Simulation summary

[HSE06] ZnTiSiO5 (Cc): computed largest energy gap near the Fermi level = 4.896 eV, computed HOMO-LUMO energy gap ΔE_HL = 4.896 eV
[HISS] Ga3AlSe3S (P63mc): computed largest energy gap near the Fermi level = 2.210 eV, computed HOMO-LUMO energy gap ΔE_HL = 2.210 eV
[HSE06] Ag4Hg2Sn2S5ClSe2 (Cm), large pair separation: computed largest energy gap near the Fermi level = 1.085 eV, computed HOMO-LUMO energy gap ΔE_HL = 1.085 eV
[r2SCAN] Rb2FeF5 (P4/mmm) (remark: not the ground state): computed largest energy gap near the Fermi level = 2.016 eV, computed HOMO-LUMO energy gap ΔE_HL = 2.016 eV
[PBEsol+D3(BJ)] ordered Sn0.75Si0.25O2 (Immm): computed largest energy gap near the Fermi level = 1.520 eV, computed HOMO-LUMO energy gap ΔE_HL = 1.520 eV
[HSE06] Cu2CdSiSe4 (Pmn2_1), As substituting for Cu, substitution level 1/8: computed largest energy gap near the Fermi level = 1.349 eV, computed HOMO-LUMO energy gap ΔE_HL = 1.349 eV
[HISS] GaBNP, neutral vacancy on the N sublattice in a sheet, 32-atom supercell: computed largest energy gap near the Fermi level = 1.543 eV, computed HOMO-LUMO energy gap ΔE_HL = 1.143 eV, net spin magnetisation per cell = 1 μ_B, maximum local spin moment = 0.363 μ_B
[DD-r2SCANH] Cs2CdS2 (Ibam): computed largest energy gap near the Fermi level = 4.375 eV, computed HOMO-LUMO energy gap ΔE_HL = 4.375 eV
[HSE06] Sb4SSeTe4, neutral Te vacancy (site 1 of 4) in a sheet, 20-atom cell: computed largest energy gap near the Fermi level = 0.340 eV, computed HOMO-LUMO energy gap ΔE_HL = 0.340 eV
[HSE06] cadmium iodide, Zn substituting for Cd in a sheet, substitution level 1/16: computed largest energy gap near the Fermi level = 3.460 eV, computed HOMO-LUMO energy gap ΔE_HL = 3.460 eV
[TPSSh] Ga2Al3N4P (I-4m2): computed largest energy gap near the Fermi level = 0.519 eV, computed HOMO-LUMO energy gap ΔE_HL = 0.519 eV
[HSE06] Fr2GeAs2 (C2/c), neutral interstitial Li, 30-atom supercell: computed largest energy gap near the Fermi level = 0.814 eV, computed HOMO-LUMO energy gap ΔE_HL = 0.000 eV
[HSE06] TiAuAl (F-43m), Ta substituting for Ti, substitution level 1/8: computed largest energy gap near the Fermi level = 0.998 eV, computed HOMO-LUMO energy gap ΔE_HL = 0.000 eV
[HSE06] ordered Cd0.125Zn0.875S (Pm), Hg substituting for Zn (site 4 of 7), substitution level 1/14: computed largest energy gap near the Fermi level = 2.810 eV, computed HOMO-LUMO energy gap ΔE_HL = 2.810 eV
[HSE06] InAlPSb (Pmc2_1), Ge substituting for Sb, substitution level 1/8: computed largest energy gap near the Fermi level = 0.689 eV, computed HOMO-LUMO energy gap ΔE_HL = 0.000 eV
[LDA] In3Al3P2As4 (P3m1), Ge substituting for P (next to 4 Al), 1 in 6 (remark: doubtful: the moment doesn't fit the electron count, so bands are partly filled on this k-mesh): computed largest energy gap near the Fermi level = 0.491 eV, computed HOMO-LUMO energy gap ΔE_HL = 0.000 eV
[HSE06] InGaAl4P6 (P3m1), Zn substituting for In, substitution level 1/4 (remark: doubtful: the k-mesh, or the interpolation on it, may be too coarse): computed largest energy gap near the Fermi level = 1.675 eV
[mBEEF] zinc-blende InP (F-43m): computed largest energy gap near the Fermi level = 1.145 eV, computed HOMO-LUMO energy gap ΔE_HL = 1.145 eV [measured: band gap 1.34 eV (zinc blende, 300 K)]
[evGW0@r2SCAN] Sr3InCrO6 (R-3c), Tl substituting for In, substitution level 1/4 (remark: not the ground state): computed largest energy gap near the Fermi level = 2.488 eV, computed HOMO-LUMO energy gap ΔE_HL = 2.488 eV
[HSE06] Sr7H12Br2 (P-6), Te substituting for Br (23-fold site), substitution level 1/4: computed largest energy gap near the Fermi level = 4.046 eV, computed HOMO-LUMO energy gap ΔE_HL = 0.000 eV, net spin magnetisation per cell = 1 μ_B, maximum local spin moment = 0.478 μ_B
[HSE06] LiInP2O7 (P21), neutral Li interstitial, 44-atom cell: computed largest energy gap near the Fermi level = 3.830 eV, computed HOMO-LUMO energy gap ΔE_HL = 1.411 eV, net spin magnetisation per cell = 1 μ_B
[vdW-DF-cx] aluminum nitride: computed largest energy gap near the Fermi level = 4.388 eV, computed HOMO-LUMO energy gap ΔE_HL = 4.388 eV [measured: band gap 6.0 eV (direct)]
[r2SCAN50] AgNi2GaF8 (Cmmm), neutral vacancy on the F sublattice (2-fold site), 24-atom supercell (remark: doubtful): computed largest energy gap near the Fermi level = 3.983 eV
[r2SCAN+rVV10] Ba5Cr5O14 (P-3m1), S substituting for O (2-fold site), 1 in 14 (remark: not the ground state): computed largest energy gap near the Fermi level = 0.972 eV, computed HOMO-LUMO energy gap ΔE_HL = 0.000 eV
[LDA] ordered GaP0.75As0.25 (Cmc2_1), neutral vacancy on the As sublattice, 32-atom supercell: computed largest energy gap near the Fermi level = 0.437 eV, computed HOMO-LUMO energy gap ΔE_HL = 0.000 eV [measured: GaP0.75As0.25 (alloy, F-43m): band gap 2.12 eV (300 K, indirect, single-crystal epitaxial film, optical measurement)]
[HSE06] MgNi2O4 (I4_1/amd), Ca substituting for Mg, substitution level 1/4: computed largest energy gap near the Fermi level = 1.692 eV, computed HOMO-LUMO energy gap ΔE_HL = 1.692 eV, net spin magnetisation per cell = 8 μ_B, maximum local spin moment = 0.921 μ_B
[DSH] ordered Hg0.25Zn0.75Te (Pmn2_1), S substituting for Te (site 1 of 3), substitution level 1/16: computed largest energy gap near the Fermi level = 1.831 eV, computed HOMO-LUMO energy gap ΔE_HL = 1.831 eV
[HSE06] GeO, F substituting for O in a sheet, 1 in 16: computed largest energy gap near the Fermi level = 1.942 eV, computed HOMO-LUMO energy gap ΔE_HL = 0.000 eV
[HSE06] La2TaNbO8 (P2), P substituting for O (site 1 of 4), doped with 6.25% phosphorus (remark: doubtful): computed largest energy gap near the Fermi level = 1.248 eV
[r2SCAN+rVV10] LuPb2SbO6 (C2/m), neutral Lu-on-Pb antisite defect, 30-atom supercell: computed largest energy gap near the Fermi level = 2.492 eV, computed HOMO-LUMO energy gap ΔE_HL = 0.000 eV
[PBEsol] InAl4Te7 (Pmn21): computed largest energy gap near the Fermi level = 1.262 eV, computed HOMO-LUMO energy gap ΔE_HL = 0.000 eV
[r2SCAN+D3(BJ)] Ga3AlN4 (Fmm2), Sn substituting for Al, 1 in 4: computed largest energy gap near the Fermi level = 2.206 eV, computed HOMO-LUMO energy gap ΔE_HL = 0.000 eV [measured: Ga3AlN4 (alloy, P63mc): band gap 3.95 eV (film, 106 nm, 300 K, spectroscopic ellipsometry)]